Computed values

AlNbTiC [P-3m1, #164], -4.5% uniaxial strain along [0001], other dimensions held / DFT (r2SCAN) / calculated electronic band gap 0.0 eV
BaSe [Fm-3m], on the lattice of BaS / PW91 / calculated electronic band gap 1.9 eV [experiment: unstrained BaSe (Fm-3m): band gap 3.58 eV]